Simulation summary

formula, symmetry, case, functional, result, expt.
K6OSI2, Fm-3m, -, SCAN+rVV10, theoretical smallest direct gap 1.756 eV, -
Sr3Sc2Cu2O5S2, I4/mmm, in the Sr3Sc2Cu2O5Se2 lattice, HSE06, theoretical smallest direct gap 2.723 eV, "unstrained Sr3Sc2Cu2O5S2 (I4/mmm): optical gap 3.1 eV (polycrystal, direct, bulk sample)"
CaClI, C2/m, -, GW (G0W0@HSE06), theoretical smallest direct gap 6.759 eV, -
NaBiW2O8, I-4, -, LDA, theoretical smallest direct gap 3.453 eV, "NaBiW2O8 (alloy, I41/a): band gap 3.47 eV (optical absorption)"
BaSbO3, R-3, "(11-20) biaxial strain, ε = -2.25%", HISS+SOC, "theoretical smallest direct gap 3.397 eV; energy relative to the unstrained cell 11.26 meV/atom; mean in-plane stress, positive in tension -5.651 GPa", "unstrained BaSbO3 (breathing-distorted cubic perovskite, Fm-3m): smallest direct gap 2.54 eV (powder, 300 K, diffuse reflectance spectroscopy)"
In4SiGe3P4, Cm, -, HSE06, theoretical smallest direct gap 0.920 eV; hole mass (harmonic mean over directions) 0.153 m_e, -
Bi2Se2Te, Immm, -, HSE06, theoretical smallest direct gap 0.893 eV, "Bi2Se2Te (alloy, R-3m): band gap 0.25 eV (ARPES at 10-80 K)"
NaSrAlF6, P312, -, LDA, theoretical smallest direct gap 7.009 eV, -
Hg2MgSSe2, P3m1, -, HSE06, theoretical smallest direct gap 0.499 eV; hole mass (harmonic mean over directions) 0.194 m_e, -
SnZn4Se5, Imm2, "+1% biaxial strain parallel to (001), zero out-of-plane strain", HSE06, theoretical smallest direct gap 1.833 eV, -
K4H3F, I4/mmm, -, DD-r2SCANH+SOC, theoretical smallest direct gap 6.852 eV, -
Ba2Te2SeS, P1, -1.2% biaxial strain in the (001) plane, GW (G0W0@r2SCAN), theoretical smallest direct gap 2.034 eV, -